{"formula": "Si: the Si(001) surface with 1 Cl and 2 Ge added, structure 26aa5b", "xc": "Our DFT code (PBEsol)", "energy relative to the initial configuration [eV]": -1.03}
{"formula": "Cu2Te", "sg": "Fm-3m", "xc": "HSE06+D3", "calculated minimum direct band gap [eV]": 0.99, "theoretical density [g/cm³]": 7.69, "observed": "Cu2Te (hexagonal, P6/mmm): density = 7.27 g/cm³"}
{"formula": "Li3Sr3Si2P2", "sg": "R3m", "xc": "r²SCAN", "theoretical density [g/cm³]": 2.99, "atomisation energy per atom [eV/atom]": 3.38, "density of states at the Fermi level [per eV per atom]": 0.304}
{"formula": "SiO2-LAU at T = 205 K and p = 2 bar", "case": "10% Kr in Ar", "xc": "VASP (rev-vdW-DF2)", "gas selectivity": 24.0}
{"formula": "CrOCl", "sg": "Pmmn", "case": "transition: Curie", "xc": "r²SCAN+U+rVV10 fit to orders, mean field", "Curie temperature TC in the mean-field approximation (energy-mapping method) [K]": 127}
{"formula": "Sc3Re", "sg": "Fm-3m", "case": "(311) slab, another cut", "xc": "PBE", "remark": "perhaps lowered by a distortion", "surface formation energy [J/m^2]": 1.17}
{"formula": "HfO2 at Δμ(O) = −3 eV with an atom missing from a fourfold-coordinated site adjacent to magnesium", "xc": "VASP (PBEsol, Makov-Payne)", "structural relaxation energy associated with the first electron [eV]": 1.09, "optical trap depth of the first electron [eV]": 2.17}
{"formula": "As2O3", "sg": "I-43d", "xc": "r²SCAN", "theoretical density [g/cm³]": 4.05, "decomposition energy ΔEd (compound minus competing phases) [meV atom⁻¹]": 93, "atomisation energy per atom [eV/atom]": 4.02, "observed": "As2O3 (arsenolite, Fd-3m): density = 3.87 g/cm³ (298 K, X-ray density); As2O3 (arsenolite, Fd-3m): cohesive energy = 4.1007 eV per atom (0 K)"}
{"formula": "B2PN", "sg": "P3m1", "xc": "HSE06", "calculated energy gap [eV]": 1.20}
{"formula": "body-centered tetragonal ZnO", "xc": "HSE06", "calculated energy gap [eV]": 2.53, "observed": "ZnO (P63mc): band gap = 3.4 eV"}
{"formula": "ThRu2B2", "sg": "Fddd", "case": "(111) slab", "xc": "r²SCAN", "work function φ [eV]": 3.13}
{"formula": "HfN electrode on 2.83-nm-thick HfO2 and 0.5-nm-thick SiO2 with a capping plane containing 1 Al and an oxygen plane containing 2 C and 1 N", "xc": "PBEsol", "work of separation (WoS) [J/m^2]": 8.25}